{"formula": "UCo2Ni2In", "sg": "Imm2", "xc": "r2SCAN meta-GGA", "lattice parameter along the a axis [Å]": 4.812, "b-axis length [Å]": 4.952, "lattice parameter c [Å]": 6.930, "calculated density [g/cm3]": 11.83, "avg. NN distance rNN [Å]": 2.549}
{"formula": "BaSr3La2O6", "sg": "C2", "xc": "DFT (PBEsol)", "lattice parameter along the a axis [Å]": 6.326, "b-axis length [Å]": 10.97, "lattice parameter c [Å]": 6.319, "calculated density [g/cm3]": 6.211, "avg. NN distance rNN [Å]": 2.501, "angle between the a and c axes of the conventional cell [deg]": 109.4}
{"formula": "CoNiAgSb4", "sg": "C2/m", "case": "-0.5% equibiaxial strain in (010)", "xc": "r2SCAN meta-GGA", "lattice parameter along the a axis [Å]": 18.61, "b-axis length [Å]": 4.254, "lattice parameter c [Å]": 7.309, "calculated density [g/cm3]": 8.243, "avg. NN distance rNN [Å]": 2.639, "minimum first-shell coordination distance d_min of Co [Å]": 2.573}
{"formula": "C4H20Cl6Ir2O6", "sg": "P-1", "case": "under an applied pressure of 2 GPa", "xc": "HSE06+D3", "lattice parameter along the a axis [Å]": 6.897, "b-axis length [Å]": 7.298, "lattice parameter c [Å]": 8.206, "calculated density [g/cm3]": 3.285, "avg. NN distance rNN [Å]": 1.277, "minimum first-shell coordination distance d_min of Ir [Å]": 2.042, "expt.": "C4H20Cl6Ir2O6 (P-1): a = 7.144, b = 7.488, c = 8.636 Å (single crystal, 100 K, single-crystal X-ray diffraction, on the paper's own axes)"}
{"formula": "BaMnOsO6", "sg": "P312", "case": "-1.5% biaxial strain in the (0001) plane", "xc": "r2SCAN meta-GGA", "lattice parameter along the a axis [Å]": 5.030, "lattice parameter c [Å]": 5.841, "calculated density [g/cm3]": 6.208, "avg. NN distance rNN [Å]": 1.977, "minimum first-shell coordination distance d_min of Os [Å]": 1.923, "maximum first-shell Os–neighbour separation r_max [Å]": 1.923}
{"formula": "Sn2Si4C3Ge3", "sg": "Pmm2", "case": "-2% biaxial strain in the (010) plane", "xc": "r2SCAN meta-GGA", "lattice parameter along the a axis [Å]": 3.578, "b-axis length [Å]": 11.21, "lattice parameter c [Å]": 5.015, "calculated density [g/cm3]": 4.983, "avg. NN distance rNN [Å]": 2.105, "minimum first-shell coordination distance d_min of Sn [Å]": 2.219}
{"formula": "PdIn", "sg": "Pm-3m", "case": "+3% biaxial strain in the (111) plane", "xc": "r2SCAN meta-GGA", "lattice parameter along the a axis [Å]": 3.314, "calculated density [g/cm3]": 10.11, "avg. NN distance rNN [Å]": 2.770, "minimum first-shell coordination distance d_min of In [Å]": 2.770, "maximum first-shell In–neighbour separation r_max [Å]": 2.902, "εzz (z normal to the (111) plane) [%]": -2.228, "expt.": "unstrained PdIn (CsCl type, Pm-3m): a = 3.22 Å"}
{"formula": "ordered In0.6Al0.4As0.4Sb0.6", "sg": "R3m", "case": "-1% equibiaxial strain in (0001)", "xc": "r2SCAN meta-GGA", "lattice parameter along the a axis [Å]": 4.340, "lattice parameter c [Å]": 54.51, "calculated density [g/cm3]": 5.118, "avg. NN distance rNN [Å]": 2.650, "minimum first-shell coordination distance d_min of Sb [Å]": 2.661, "maximum first-shell Sb–neighbour separation r_max [Å]": 2.803}
{"formula": "In6AlSb7", "sg": "R3m", "xc": "r2SCAN meta-GGA", "lattice parameter along the a axis [Å]": 4.600, "lattice parameter c [Å]": 78.80, "calculated density [g/cm3]": 5.410, "avg. NN distance rNN [Å]": 2.800}
{"formula": "Sc2Pd2Pb", "sg": "P4/mbm", "case": "+3% equibiaxial strain in (110)", "xc": "r2SCAN meta-GGA", "lattice parameter along the a axis [Å]": 7.661, "lattice parameter c [Å]": 3.420, "calculated density [g/cm3]": 8.453, "avg. NN distance rNN [Å]": 2.821, "minimum first-shell coordination distance d_min of Pb [Å]": 2.964, "maximum first-shell Pb–neighbour separation r_max [Å]": 3.420}
{"formula": "Mn5Ni", "sg": "Amm2", "case": "uniaxial [010] strain of +2%", "xc": "r2SCAN meta-GGA", "lattice parameter along the a axis [Å]": 3.923, "b-axis length [Å]": 2.498, "lattice parameter c [Å]": 12.79, "calculated density [g/cm3]": 8.832, "avg. NN distance rNN [Å]": 2.414, "minimum first-shell coordination distance d_min of Mn [Å]": 2.401}
{"formula": "HfSTe", "sg": "Aem2", "xc": "r2SCAN+D3(BJ)", "lattice parameter along the a axis [Å]": 12.99, "b-axis length [Å]": 3.800, "lattice parameter c [Å]": 6.554, "calculated density [g/cm3]": 6.940, "avg. NN distance rNN [Å]": 2.647, "minimum first-shell coordination distance d_min of Hf [Å]": 2.531}
{"formula": "Sr2Ta2O7 (strontium pyrotantalate)", "sg": "Cmc2_1", "xc": "r2SCAN meta-GGA", "lattice parameter along the a axis [Å]": 3.965, "b-axis length [Å]": 27.36, "lattice parameter c [Å]": 5.710, "calculated density [g/cm3]": 6.959, "avg. NN distance rNN [Å]": 2.044, "minimum first-shell coordination distance d_min of Sr [Å]": 2.485, "expt.": "a = 3.94, b = 27.15, c = 5.692 Å (diffraction, on the paper's own axes)"}
{"formula": "MnPtZn2", "sg": "I4/mmm", "case": "under an applied pressure of 3 GPa", "xc": "r2SCAN meta-GGA", "lattice parameter along the a axis [Å]": 3.893, "lattice parameter c [Å]": 7.281, "calculated density [g/cm3]": 11.46, "avg. NN distance rNN [Å]": 2.665, "average distance from the Pt site to its 12 nearest neighbors [Å]": 2.694}
{"formula": "ordered Ge0.5Sn0.5S0.5Te0.5", "sg": "P4/mmm", "case": "under an applied pressure of 6 GPa", "xc": "r2SCAN meta-GGA", "lattice parameter along the a axis [Å]": 4.114, "lattice parameter c [Å]": 5.667, "calculated density [g/cm3]": 6.077, "avg. NN distance rNN [Å]": 2.833, "minimum first-shell coordination distance d_min of Sn [Å]": 2.833, "maximum first-shell Sn–neighbour separation r_max [Å]": 2.909}
{"formula": "NbVN2", "sg": "Pmm2", "case": "uniaxial [010] strain of +1.5%", "xc": "r2SCAN meta-GGA", "lattice parameter along the a axis [Å]": 2.765, "b-axis length [Å]": 2.903, "lattice parameter c [Å]": 4.901, "calculated density [g/cm3]": 7.254, "avg. NN distance rNN [Å]": 2.132, "minimum first-shell coordination distance d_min of N [Å]": 2.105}
{"formula": "Ti3Se5", "sg": "C2/c", "case": "uniaxial [010] strain of +3.6%", "xc": "r2SCAN meta-GGA", "lattice parameter along the a axis [Å]": 12.13, "b-axis length [Å]": 6.461, "lattice parameter c [Å]": 9.355, "calculated density [g/cm3]": 5.249, "avg. NN distance rNN [Å]": 2.536, "minimum first-shell coordination distance d_min of Se [Å]": 2.520}
{"formula": "Ca7Bi3O2", "sg": "I4/mmm", "case": "+0.8% biaxial strain in the (001) plane", "xc": "r2SCAN meta-GGA", "lattice parameter along the a axis [Å]": 4.769, "lattice parameter c [Å]": 26.69, "calculated density [g/cm3]": 5.140, "avg. NN distance rNN [Å]": 2.698, "minimum first-shell coordination distance d_min of Bi [Å]": 3.238, "maximum first-shell Bi–neighbour separation r_max [Å]": 3.453}
{"formula": "C8H8Br4", "sg": "P2_1/c", "case": "under an applied pressure of 0.5 GPa", "xc": "r2SCAN+D3(BJ)", "lattice parameter along the a axis [Å]": 6.468, "b-axis length [Å]": 12.18, "lattice parameter c [Å]": 8.073, "calculated density [g/cm3]": 2.785, "avg. NN distance rNN [Å]": 1.300, "minimum first-shell coordination distance d_min of C [Å]": 1.087, "expt.": "C8H8Br4 (P21/c): a = 6.603 Å (173 K, X-ray diffraction, on the paper's own axes)"}
{"formula": "C16H8Br8GaS4Se8", "sg": "C2/c", "case": "uniaxial [001] strain of +1%", "xc": "r2SCAN+D3(BJ)", "lattice parameter along the a axis [Å]": 38.39, "b-axis length [Å]": 7.139, "lattice parameter c [Å]": 13.17, "calculated density [g/cm3]": 3.259, "avg. NN distance rNN [Å]": 1.566, "minimum first-shell coordination distance d_min of C [Å]": 1.089, "expt.": "C16H8Br8GaS4Se8 (C2/c): a = 38.506, b = 7.214, c = 13.084 Å (293 K, X-ray diffraction, on the paper's own axes)"}
{"formula": "Ti4Mn3Rh", "sg": "P4/mmm", "xc": "r2SCAN meta-GGA", "lattice parameter along the a axis [Å]": 2.987, "lattice parameter c [Å]": 12.03, "calculated density [g/cm3]": 7.103, "avg. NN distance rNN [Å]": 2.565, "minimum first-shell coordination distance d_min of Mn [Å]": 2.528, "maximum first-shell Mn–neighbour separation r_max [Å]": 2.595}
{"formula": "RuIrCo", "sg": "P3m1", "xc": "DFT (PBEsol)", "lattice parameter along the a axis [Å]": 2.665, "lattice parameter c [Å]": 12.43, "calculated density [g/cm3]": 15.29, "avg. NN distance rNN [Å]": 2.556}
{"formula": "NaZnSb", "sg": "P4/nmm", "case": "+3% biaxial strain in the (001) plane", "xc": "r2SCAN meta-GGA", "lattice parameter along the a axis [Å]": 4.554, "lattice parameter c [Å]": 7.273, "calculated density [g/cm3]": 4.626, "avg. NN distance rNN [Å]": 2.925, "minimum first-shell coordination distance d_min of Sb [Å]": 2.788, "maximum first-shell Sb–neighbour separation r_max [Å]": 2.788, "expt.": "unstrained NaZnSb (P4/nmm): a = 4.442 Å"}
{"formula": "Ga2Al4N3As3", "sg": "P3m1", "xc": "r2SCAN meta-GGA", "lattice parameter along the a axis [Å]": 3.562, "lattice parameter c [Å]": 17.71, "calculated density [g/cm3]": 4.388, "avg. NN distance rNN [Å]": 2.079}
{"formula": "shandite-type Rh3Pb2S2", "case": "+1.6% equibiaxial strain in (0001)", "xc": "r2SCAN meta-GGA", "lattice parameter along the a axis [Å]": 5.841, "lattice parameter c [Å]": 13.76, "calculated density [g/cm3]": 9.649, "avg. NN distance rNN [Å]": 2.477, "minimum first-shell coordination distance d_min of Rh [Å]": 2.315, "maximum first-shell Rh–neighbour separation r_max [Å]": 2.315, "expt.": "unstrained Rh3Pb2S2 (rhodplumsite, R-3m): a = 5.73 Å; unstrained Rh3Pb2S2 (rhodplumsite, R-3m): density = 9.85 g/cm³"}
{"formula": "zinc blende Si0.5Ge0.5", "xc": "HSE06 hybrid DFT", "lattice parameter along the a axis [Å]": 5.551, "calculated density [g/cm3]": 3.911, "avg. NN distance rNN [Å]": 2.404, "minimum first-shell coordination distance d_min of Si [Å]": 2.404, "maximum first-shell Si–neighbour separation r_max [Å]": 2.404}
{"formula": "C18H12CuS12", "sg": "P-1", "case": "+1.5% biaxial strain in the (010) plane", "xc": "r2SCAN+D3(BJ)", "lattice parameter along the a axis [Å]": 6.459, "b-axis length [Å]": 7.235, "lattice parameter c [Å]": 12.21, "calculated density [g/cm3]": 2.055, "avg. NN distance rNN [Å]": 1.373, "minimum first-shell coordination distance d_min of S [Å]": 1.709}
{"formula": "1T'-TaTe2", "sg": "C2/m", "case": "at 1.5 GPa", "xc": "r2SCAN+D3(BJ)", "lattice parameter along the a axis [Å]": 14.55, "b-axis length [Å]": 3.636, "lattice parameter c [Å]": 9.296, "calculated density [g/cm3]": 9.427, "avg. NN distance rNN [Å]": 2.728, "minimum first-shell coordination distance d_min of Ta [Å]": 2.657, "expt.": "TaTe2 (C2/m): a = 14.76, b = 3.63, c = 9.32 Å (X-ray diffraction at room temperature, on the paper's own axes); TaTe2 (monoclinic, C2/m) at ambient pressure: density = 9.4 g/cm³ (298 K)"}
{"formula": "Pb4GeTe5", "sg": "I4", "xc": "r2SCAN meta-GGA", "lattice parameter along the a axis [Å]": 10.16, "lattice parameter c [Å]": 6.519, "calculated density [g/cm3]": 7.590, "avg. NN distance rNN [Å]": 3.044}
{"formula": "Cu4LiAl", "sg": "C2/m", "case": "uniaxial [001] strain of -1%", "xc": "r2SCAN meta-GGA", "lattice parameter along the a axis [Å]": 8.130, "b-axis length [Å]": 3.597, "lattice parameter c [Å]": 5.192, "calculated density [g/cm3]": 6.645, "avg. NN distance rNN [Å]": 2.552, "minimum first-shell coordination distance d_min of Li [Å]": 2.555}
{"formula": "LaClAt2", "sg": "R3m", "case": "+3% equibiaxial strain in (0001)", "xc": "HSE06+D3", "lattice parameter along the a axis [Å]": 5.010, "lattice parameter c [Å]": 22.77, "calculated density [g/cm3]": 5.983, "avg. NN distance rNN [Å]": 3.236, "minimum first-shell coordination distance d_min of Cl [Å]": 2.892, "maximum first-shell Cl–neighbour separation r_max [Å]": 2.892}
{"formula": "MnPtPdSn", "sg": "F-43m", "case": "under an applied pressure of 4 GPa", "xc": "DFT (PBEsol)", "lattice parameter along the a axis [Å]": 6.291, "calculated density [g/cm3]": 12.68, "avg. NN distance rNN [Å]": 2.724, "average distance from the Pd site to its 8 nearest neighbors [Å]": 2.724}